Computed values

With r²SCAN+SOC, we obtain for Mo2NbTiN4 (P-6m2) an E_form of -0.98 eV/atom.
With r²SCAN+rVV10, we obtain for ordered Mo0.25W0.75O3 (Cm) (remark: doubtful) a me* of 0.59 m₀.
With r2SCAN meta-GGA, we obtain for Au substituting for Li in LiLa2FeO6 (R-3) (1 in 4) (remark: not the ground state) a total magnetic moment per cell of 14 μB and a largest atomic spin magnetic moment of 3.126 μB.
Calculations on BiY3Te2 (C2/m) with PET-OMat-S (machine-learned potential) yield a K0 of 57 GPa.
With DFT (PBEsol), we obtain for the (100) surface of BaIrAs2 (Cmcm) (11.5 Å film) a workfunction of 3.39 eV.
With r2SCAN meta-GGA, we obtain for ordered Cd0.25Hg0.75Se0.5Te0.5 (R3m) an E_form of -0.32 eV/atom.
Calculations on V substituting for Ta (17-fold site) in Ta5Si3N (P63/mcm) (10% V) with r2SCAN meta-GGA yield a DOS within ~0.4 eV of EF of 0.389 states/eV per atom.
With EAM (force field), we obtain for Cu2Ni3Co (Pmn21) a K0 of 147 GPa.
With r2SCAN meta-GGA, we obtain for Tl substituting for Ga (site 1 of 2) in InGa2Al3Sb6 (Pm) (1 in 8) a substitution energy E_sub of 0.75 eV.
Calculations on the Cu3Ca2O5 (100) surface (Cmmm) (film thickness 7.7 Å) with HISS (remark: doubtful: it includes the strain energy of another functional's geometry) yield a surface energy of 1.03 J/m^2.
With r²SCAN+D4, we obtain for a Ga-for-Hg substitution in AlHg2AgTe4 (I-42m) (1 in every 8 substituted) (remark: doubtful) a total magnetic moment per cell of 0.250 μB and a largest atomic spin magnetic moment of 0.048 μB.
When NdOBr (P4/nmm) is measured, a = 4.017, c = 7.619 Å (diffraction). Calculations on NdOBr (P4/nmm) with DFT (PBEsol) yield a lattice parameter along the a axis of 3.967 Å, a crystal density of 6.761 g/cm3, a mean NN distance of 2.592 Å and a minimum nearest-neighbour distance of 2.298 Å.
Calculations on a W-for-Ta substitution in GaTa2C MAX phase (P63/mmc) (1 in every 16 substituted) with vdW-DF yield a DOS within ~0.4 eV of EF of 0.372 states/eV per atom.
Calculations on a neutral Pt vacancy (site 1 of 2) in Pt4TiSe10 (P-3m1) (45-site supercell) with r²SCAN+D3(BJ) yield a mean outward NN displacement Δr around the defect of 0.041 Å and a largest displacement magnitude among host-lattice atoms of 0.371 Å.
Calculations on a B-for-C substitution in Cr2W2CN3 (P-6m2) (1 in every 4 substituted) with MS0 yield a DOS within ~0.4 eV of EF of 0.518 states/eV per atom.
Calculations on C14 Mn2Hf with r2SCAN meta-GGA yield a spin polarization near the Fermi level of 27.44 % and a largest atomic spin magnetic moment of 2.440 μB.
Calculations on the (100) surface of Fe2Pd8Al (C2/m) (13.2 Å film) with DFT (PBEsol) yield a calculated energy band gap of 0.00 eV.
With r2SCAN meta-GGA, we obtain for a Cd-for-In substitution in InTiHf2C (P2/m) (1 in every 6 substituted) a substitution energy E_sub of 0.36 eV.
Calculations on Cd substituting for Zn in Sc4RhNi2Zn (R-3m) (1 in 4) with DFT (PBEsol) yield a DOS within ~0.4 eV of EF of 0.686 states/eV per atom.
Calculations on a sheet of WSTe (Pm) (2 layers) with r²SCAN+D3(BJ) yield an E_vac − E_CBM of 3.83 eV.
With HSE06 hybrid DFT, we obtain for ordered BaIn0.5Ga1.5Ge2 (P-4m2) a DOS within ~0.4 eV of EF of 0.267 states/eV per atom.
Calculations on a P-for-Te substitution in Hf2Te3 (R-3) (1 in every 18 substituted) with HSEsol yield a DOS within ~0.4 eV of EF of 0.354 states/eV per atom.
Calculations on InCo3N (Pm-3m) with r2SCAN meta-GGA yield an average volume per atom of 11.2 Å³/atom.
With DFT (PBEsol), we obtain for the MnSr2O3Cl (100) surface (P4/nmm) (film thickness 5.8 Å) a DOS within ~0.2 eV of EF of 0.121 states/eV per atom, a spin polarization near the Fermi level of 100 % and a largest atomic spin magnetic moment of 3.306 μB.
With EV93, we obtain for a (110)-oriented film of Pt4Ta3 (about 7 Å thick, with molybdenum in place of the outermost tantalum) a DOS within ~0.2 eV of EF of 0.910 states/eV per atom, a spin polarization near the Fermi level of 3.83 % and a largest atomic spin magnetic moment of 1.005 μB.
With SCAN0, we obtain for a neutral Al vacancy (site 5 of 5) in ordered In0.125Ga0.25Al0.625N (P3m1) (64-site supercell) (remark: doubtful) a calculated largest eigenvalue gap in the neighborhood of the Fermi level of 0.897 eV.
With PBEsol+D3(BJ), we obtain for a (001)-oriented film of ZnNaCsS2 (thickness ≈ 8 Å, indices referred to the ordered cell) a valence band maximum below the vacuum level of 4.37 eV.
With MACE-MPA-0 (machine-learned potential), we obtain for Ta3Nb2Pt (Cmmm) an E_form of -0.28 eV/atom.
With DFT (PBEsol), we obtain for Sc3Hf2ZrN6 (C2/m) a Debye temperature from elastic constants of 687.8 K.
Calculations on CrCs4S4 (I-42m) with HSE06 hybrid DFT yield a largest atomic spin magnetic moment of 2.205 μB.
Calculations on the Bi4Y5S (110) surface (I4/m) (film thickness 6.8 Å) with HSEsol yield a workfunction of 3.84 eV.
With r2SCAN meta-GGA, we obtain for a neutral Hg vacancy in beta-Hg (I4/mmm) (32-atom cell, from the pure elements) (remark: doubtful: it relaxed to a cell whose proportions differ from the given one's by over 8%) an E_form of 0.28 eV.